Computed values

Crystal, Space group, Case, experiment, Functional, Theoretical band gap [eV]
CuScF2I2, P4mm, -, -, BLYP, 0.21
HfTiGeSi3, C2, +3% shear strain between [001] and [010], -, rev-vdW-DF2, 0.00
ordered Hf0.5Zr0.5O2, P-4m2, biaxially strained by -1.6% in the (001) plane, -, GW (G0W0 from LDA), 6.19
GeSi5N8, I-4, -, -, HSE06@PBE, 5.15
zinc-blende ZnS, F-43m, -1.5% biaxial strain in the (001) plane, "unstrained ZnS (sphalerite, F-43m): band gap = 3.6 eV (at Γ)", DFT-PBEsol, 2.08
Na2MgGeO4, C2/m, +3% biaxial strain in the (001) plane, -, rSCAN, 3.23
ZrTa2C3, P2_1/m, "[001] axis strained by +1%, remaining dimensions unchanged", -, DFT (r2SCAN), 0.00
ordered Ge0.25Si0.75O2, P2/m, biaxially strained by +1% in the (010) plane, -, HSE03, 5.50
NiPd3Ge4, Pm, -, -, DFT (r2SCAN), 0.00
SnSi11, R3, on the lattice of GeSi11, -, optB88-vdW, 0.35
AlBP2, P-4m2, -, -, r2SCAN+rVV10, 0.89
hexagonal diamond Si, P6_3/mmc, -, "band gap = 1.2 eV (4-layer polytype, optical transmission)", GW (G0W0 from LDA), 1.05